[DFT-PBEsol] Ti2MnRh in P4/mmm: atomic volume = 13 Å³/atom
[DFT-PBE] tetragonal PdPb₂ in I4/mcm, +1.5% biaxial strain in the (001) plane: atomic volume = 25 Å³/atom; vs expt.: unstrained PdPb2 (I4/mcm): volume 22.95 Å³/atom (diffraction)
[revPBE] hexagonal YTe in P6₃/mmc: atomic volume = 30 Å³/atom; vs expt.: YTe (Fm-3m): volume 28.57 Å³/atom (diffraction)
[DFT (LDA)] cubic Si₈Ge₇C in F4̄3m, +2% biaxial strain in the (001) plane: atomic volume = 19 Å³/atom
[PET-OMAD-S (machine-learned potential)] tetragonal LiMg₁₄SbO₁₆ in P4/mmm, -0.75% biaxial strain in the (110) plane: atomic volume = 10 Å³/atom
[DFT-PBEsol] osbornite (TiN), +0.8% uniaxial strain along [001]: atomic volume = 9 Å³/atom; vs expt.: unstrained TiN (Fm-3m): volume 9.51 Å³/atom (diffraction)
[DFT-PBE] trigonal MgZn₂Se₃ in P3m1: atomic volume = 25 Å³/atom
[PET-OMAD-S+D3(BJ) (machine-learned potential)] cubic LiSrHfBiO₆ in F4̄3m: atomic volume = 14 Å³/atom
[DFT-PBEsol] Mg3ZnO4 in C2/m, -1.2% biaxial strain in the (001) plane: atomic volume = 9 Å³/atom
[PET-OMAD-S (machine-learned potential)] tetragonal CuO in P4₂/mmc, -1.5% biaxial strain in the (001) plane: atomic volume = 10 Å³/atom; vs expt.: unstrained CuO (C2/c): volume 10.13 Å³/atom (diffraction)
[MACE-MPA-0 (machine-learned potential)] trigonal Zn₂HgS₂Se in P3m1: atomic volume = 23 Å³/atom
[DFT-PBE] rhombohedral BaSrTi₂O₆ in R3m, -1% biaxial strain in the (0001) plane: atomic volume = 13 Å³/atom
[DFT-PBE] trigonal MgZnO₂ in P3m1, +2% biaxial strain in the (10-10) plane: atomic volume = 13 Å³/atom
[DFT-PBE] Ba2MnReSb4 in I-4m2, +1.5% uniaxial strain along [110]: atomic volume = 30 Å³/atom
[PET-MAD-S 1.6+D3(BJ) (machine-learned potential)] cubic SnSiO₄ in F4̄3m: atomic volume = 22 Å³/atom
[DFT-r2SCAN] orthorhombic Cu₂HgSiTe₄ in Fmm2: atomic volume = 28 Å³/atom